Calculated properties

GGA-PBEsol gives TaCo3 (I4/mmm) a volume of 11.7 Å³ per atom. In experiments on TaCo3 (Pm-3m), the volume is 12.36 Å³/atom (diffraction).
GGA-PBE predicts that Fe4NiPtB6 (C2/m) (2 + 2 superlattice) has a density of 8.879 g/cm³, a mean distance to the nearest neighbour of 1.978 Å, a lattice constant a of 7.374 Å, a lattice constant b of 2.930 Å, a lattice constant c of 18.76 Å and a β of the conventional cell of 90.03 °.
GGA-PBE predicts that monoclinic FeCoPt₂B₄ (Pm, #6) has a computed band gap of 0.00 eV.
RPBE predicts that CuPt-ordered Ga₀.₅Al₀.₅As has a computed band gap of 0.78 eV.
GGA-PBE gives tetragonal ordered SrSe₀.₅S₀.₅ (P4/nmm, #129) (periodic 4/4 multilayer) a volume of 29.6 Å³ per atom.
MACE-MPA-0+D3(BJ) (machine-learned potential) predicts that a two-dimensional structure of ScSbSe₂Te (2L, θ = 180°, Te atop Se) has a binding energy of the two layers of 0.256 J/m².
PET-OMAD-S (machine-learned potential) gives orthorhombic In₃AlPNSb₂ (Pmm2, #25) (periodic 1/1 multilayer) a bulk modulus of 63 GPa.
MACE-MPA-0 (machine-learned potential) gives tetragonal MoGeSi (I4mm, #107) an energy of formation of -0.30 eV per atom.